When a neutral O interstitial in KMgH9C2O10 (space group P-1) (46-atom cell) is calculated with HSE06 (remark: doubtful), the calculated widest gap in the density of states around EF is 3.828 eV. When the neutral point defect Zr_Sn (site 3 of 4) in Sn4ZrS4Se6 (space group P3m1, No. 156) (supercell size: 45 atoms) is calculated with mBEEF, the calculated widest gap in the density of states around EF is 0.776 eV and the calculated energy of the lowest unoccupied state relative to the highest occupied state is 0.776 eV. When K3SiTe3 (space group C2/m, No. 12) is calculated with r2SCAN, the lattice parameter a is 9.688 Å, the b is 13.78 Å and the unit cell dimension c is 8.915 Å. Experimentally, it has a = 9.652, b = 13.621, c = 8.902 Å (on the paper's own axes). When SnGeSe4 (space group P2/m) is calculated with rev-vdW-DF2, the mean atomic volume is 24.5 A^3/atom. We ran r2SCAN on the (100) surface of WFe2Ni (space group I-4m2) (7.2 Å film) and found that its mean density of states in a window of roughly ±0.2 eV centred on EF is 0.804 states/eV per atom, its DOS spin polarization near EF is -45.69 % and its maximum local spin moment is 3.078 Bohr magnetons. We ran r2SCAN on a (100)-oriented surface of ordered SnS0.2Se0.8 (space group C2/m, No. 12) (d_slab = 12.1 Å) and found that its calculated smallest direct gap is 0.986 eV. We ran HSE06 on GeC (germanium carbide) (space group P2/m, No. 10) and found that its calculated E_gap is 0.88 eV. We ran SevenNet-l3i5 (machine-learned potential) on ZnPd2V (space group P4/mmm, No. 123) and found that its G_Hill is 39.00 GPa, its Hill-averaged Young's modulus is 105.8 GPa, its elastic tensor component C11 is 228.0 GPa, its elastic tensor component C12 is 89.83 GPa, its elastic tensor component C13 is 93.62 GPa and its elastic tensor component C33 is 131.9 GPa.